Within r²SCAN, Fe3W4 [P6/mmm] is found to have a volume of 13.8 Å³/atom.

Within r2SCAN+rVV10, Rb6AuI3Cl2 [C2/m] is found to have a volume of 42.3 Å³/atom.

CuS4Sc5 [C2/m] was studied in r²SCAN, where its volume equals 17.9 Å³/atom.

Within r²SCAN, O6RuScSr2 [C2/m] is found to have a volume of 12.7 Å³/atom.

Fe2MnNNi [P4/mmm] was studied in r²SCAN, where its volume equals 11.1 Å³/atom.

BaO10 [P4/mcc] was studied in r2SCAN+rVV10, where its volume equals 15.1 Å³/atom.

NaLi3Np2Se6 [C2/m] was studied in r²SCAN, where its volume equals 23.6 Å³/atom.

WMoC [P21/c] was studied in r²SCAN, where its volume equals 12.4 Å³/atom.

Within r²SCAN, AsLaO3 [P2_1/m] is found to have a volume of 14.2 Å³/atom.

CdI4Pb [C2/m] was studied in r2SCAN+rVV10, where its volume equals 39.3 Å³/atom.

Within r²SCAN, MgScSe2 [P-3m1] is found to have a volume of 20.4 Å³/atom.

FFeNaO4P [C2/c] was studied in r2SCAN+U, where its volume equals 11.3 Å³/atom. Measurements on FFeNaO4P (Pbcn) find a volume of 12.87 Å³/atom (293 K, diffraction).